Computed values

formula & space group & system & functional & remark & result & measured \\
\hline
Si$_2$(CN$_2$)N$_2$(111) & No. 41 & - & r2SCAN+rVV10 & may be polar & surface energy per unit area 1.82 J/m² & - \\
ZnAlON & No. 31 & - & DFT-HSE06 & - & calculated band gap E$_g$ 3.65 eV & - \\
Ti5Bi4 & I4/m & - & r2SCAN+rVV10 & - & maximum magnetic moment on an individual atom 1.10 μB; spontaneous magnetization 0.30 T; absolute value of the spin polarization at E$_F$ 6 %; min(E$_{non}$-FM) − E$_{FM}$ 6 meV per magnetic atom & - \\
Ge$_5$Si$_{11}$(031) & No. 1 & - & DFT-r2SCAN & may be polar & surface energy per unit area 1.50 J/m² & - \\
Li$_2$PbO$_3$ & No. 15 & - & DFT-r2SCAN & - & E$_f$ -1.58 eV atom⁻¹ & - \\
half-Heusler MgNiBi & - & - & DFT-r2SCAN & - & cell volume per atom 19.9 Å³ per atom & - \\
V6NiGa & Pm-3 & - & DFT-r2SCAN & - & magnetization M 0.35 μB/atom & - \\
Zr5Sn3Si & P63/mcm & (10-10) surface & DFT-r2SCAN & - & surface energy per unit area 1.48 J/m² & - \\
Li$_5$NbO$_5$ & No. 12 & - & DFT-r2SCAN & - & E$_f$ -2.45 eV atom⁻¹ & - \\
MnPtF$_6$ & No. 148 & - & r2SCAN+U & - & maximum magnetic moment on an individual atom 4.20 μB; spontaneous magnetization 0.00 T; min(E$_{non}$-FM) − E$_{FM}$ -6 meV per magnetic atom & - \\
Fe$_2$AlB$_2$ MAB phase & - & - & DFT-r2SCAN & - & magnetization M 0.60 μB/atom & net moment = 0.48 μB/atom (at 2 K, by magnetometry, on a single crystal) \\
HoCoAl$_2$ & No. 63 & - & DFT-r2SCAN & 4f levels left out & calculated band gap E$_g$ 0.00 eV & - \\
Rb$_3$BP$_2$ & No. 15 & - & DFT-r2SCAN & - & cell volume per atom 32.6 Å³ per atom & volume = 32.33 Å³/atom (diffraction) \\
Tc$_2$FeAl$_3$(013) & No. 47 & - & DFT-r2SCAN & - & WF 4.62 eV & - \\
Sc$_2$CuSi$_2$(211) & No. 127 & - & DFT-r2SCAN & - & surface energy per unit area 1.49 J/m² & - \\
C14 ZrFe2 & P63/mmc & - & DFT-r2SCAN & - & bulk elastic modulus 134 GPa & ZrFe2 (C15, Fd-3m): bulk modulus = 148.2 GPa (0.9% porosity, ultrasonic velocities) \\
CaAgSb & Pnma & (101) surface & r2SCAN+rVV10 & - & surface energy per unit area 0.88 J/m² & - \\
Mn$_4$N$_3$ & No. 123 & - & DFT-r2SCAN & - & cell volume per atom 10.1 Å³ per atom & - \\
Mg$_2$Si & No. 225 & - & DFT-r2SCAN & - & cell volume per atom 21.1 Å³ per atom & volume = 21.34 Å³/atom (diffraction) \\
defect chalcopyrite ZnIn$_2$Se$_4$ & - & - & r2SCAN+rVV10 & - & shear modulus G 20 GPa; modulus of elasticity in tension 51 GPa & - \\
Sr$_{12}$Zn$_2$Co$_6$O$_{25}$ & No. 12 & - & PET-OMat corrected by r2SCAN+U, by classical dynamics at 300 K & - & linear thermal expansion coefficient at 300 K from molecular dynamics with a DFT-corrected potential 16.9 10⁻⁶/K & - \\
HfZr2C3 & P-3m1 & - & derived from r2SCAN and from the RPA on formation and cohesion (on r2SCAN's orbitals) & - & random-phase approximation energy of formation relative to the DFT value -0.002 eV atom⁻¹ & - \\
Ho$_3$O$_4$Cl(100) & No. 63 & - & r2SCAN+rVV10 & - & surface energy per unit area 1.19 J/m² & - \\
pyrite-type MgSe2 & Pa-3 & - & r2SCAN+rVV10 & - & cell volume per atom 22.3 Å³ per atom & - \\
BaCr2As2 & I4/mmm & (107) surface & DFT-PBEsol & - & WF 3.18 eV & - \\
Cu$_3$Ru$_4$O$_{12}$(301) & No. 204 & - & DFT-r2SCAN & - & surface energy per unit area 1.51 J/m² & - \\
ZnBeO2 & Pna21 & (100) surface & DFT-r2SCAN & - & ionization energy 6.43 eV & - \\
CuCrS$_2$(11-20) & No. 160 & - & DFT-r2SCAN & - & ionization energy 5.39 eV & - \\
ErGaO$_3$ & No. 185 & - & AMSET (on r2SCAN's bands) & - & electron mobility in the cell 149.4 cm²/Vs; hole drift mobility in the PV cell 7.0 cm²/Vs & - \\
BaMg$_3$Si$_4$O$_{12}$ & No. 5 & - & diffusion Monte Carlo on cohesion (with LDA's fixed nodes) & - & DMC cohesive energy 6.04 eV atom⁻¹ & - \\
Ca$_3$Ga$_3$N$_5$ & No. 2 & - & DFT-r2SCAN & - & bulk elastic modulus 110 GPa & - \\
BaAu$_5$ & No. 191 & - & the RPA on the volume (on r2SCAN's orbitals) & - & V$_0$ (RPA) 21.79 Å³ per atom & volume = 21.23 Å³/atom (diffraction) \\